Relaxed structures from a DFT study of ZnSe (F-43m) with Ga on 3.12% of the Zn sites (6.9×10²⁰ cm⁻³); periodic array of neutral dopants, at the undoped r2SCAN lattice

They can include metastable forms, forms that only their symmetry keeps from distorting, and reference structures, such as a clean host or a free molecule. Many lattices were held, and may come from another functional.

A doped cell (1 Ga, 32 Se and 31 Zn atoms, net moment 0.9 μB), relaxed in r2SCAN on the undoped crystal's lattice:
64
Lattice="11.333 0 0 0 11.333 0 0 0 11.333" pbc="T T T"
Zn 5.667 0 0
Zn 8.478 2.856 0.002
Zn 0 5.666 0
Zn 5.669 5.662 0
Zn 2.864 8.47 0
Ga 0.005 11.322 -0.001
Se 7.084 1.416 1.417
Se 9.916 4.249 1.417
Se 4.261 4.259 1.421
Se 1.419 7.082 1.416
Se 7.072 7.07 1.421
Se 4.251 9.915 1.416
Se 1.479 1.477 1.477
Se 9.854 9.849 1.479
Zn 5.668 2.834 2.834
Zn 2.836 5.667 2.833
Zn 8.498 5.665 2.834
Zn 5.666 8.498 2.833
Zn 8.477 0.002 2.856
Zn -0.001 2.856 2.857
Zn 0.005 8.472 2.86
Zn 2.859 11.329 2.858
Se 9.916 1.417 4.25
Se 7.083 4.249 4.249
Se 4.251 7.083 4.249
Se 1.418 9.916 4.25
Se 4.262 1.421 4.261
Se 1.425 4.259 4.259
Se 9.911 7.07 4.261
Se 7.074 9.908 4.259
Zn 0 0 5.666
Zn 2.835 2.833 5.668
Zn 8.498 2.834 5.664
Zn 0 5.662 5.664
Zn 5.667 5.666 5.666
Zn 2.835 8.497 5.663
Zn 8.499 8.498 5.667
Zn 5.668 11.331 5.664
Se 1.418 1.416 7.083
Se 7.072 1.421 7.07
Se 4.251 4.249 7.082
Se 9.911 4.259 7.071
Se 1.424 7.067 7.067
Se 7.084 7.083 7.082
Se 4.265 9.908 7.068
Se 9.916 9.915 7.082
Zn 2.864 0 8.47
Zn 5.666 2.833 8.497
Zn 0.004 2.856 8.475
Zn 2.835 5.664 8.498
Zn 8.499 5.666 8.497
Zn 5.67 8.497 8.498
Zn 11.331 8.47 8.469
Zn 8.476 11.33 8.474
Se 1.486 9.845 9.846
Se 4.251 1.416 9.915
Se 9.858 1.474 9.855
Se 1.417 4.25 9.915
Se 7.074 4.258 9.908
Se 4.266 7.067 9.909
Se 9.917 7.082 9.914
Se 7.083 9.916 9.915
Zn 2.858 2.856 11.327
Zn 8.474 8.472 11.326
